Computed values

According to an optimally tuned hybrid, Al₂SiCN₂ in R3m has a calculated band gap of 3.24 eV.
According to r2SCAN, LaCo₄Ni in Cmmm has a formation energy of -0.03 eV atom⁻¹.
According to HSE06, KSrTaO₄ in P1 has a net spin moment of 0.00 μB/atom.
According to r2SCAN, KRhO3 in Pm-3m has a net spin moment of 0.47 μB/atom.
At the r²SCAN+U level, MgGeO₂ in C2/c shows a V/N of 13.0 Å^3/atom.
According to r2SCAN, Li₈Sb₂S₇ in P2 has a calculated band gap of 2.37 eV.
According to HSEsol, chalcopyrite ZnGeP₂ in I-42d has a V/N of 19.6 Å^3/atom. As measured, it has a volume of 20.05 Å³/atom (diffraction).
At the r2SCAN level, Tl₃NbS₄ in I-43m shows a net spin moment of 0.00 μB/atom.
According to r2SCAN, Hf5Si3C in P63/mcm has a formation energy of -0.88 eV atom⁻¹.
According to r2SCAN, LuMn₂Ge₂ in I4/mmm has a V/N of 17.2 Å^3/atom.
According to r²SCAN+rVV10, CsCuO in Cmcm has a V/N of 25.2 Å^3/atom. When it is measured, the volume is 25.60 Å³/atom (diffraction).
According to r2SCAN, LaScSb in I4/mmm (no spin) has a mass per unit volume of 5.87 g/cc, a cohesive energy of 4.51 eV atom⁻¹ and a N(E_F) of 1.27 per eV per atom.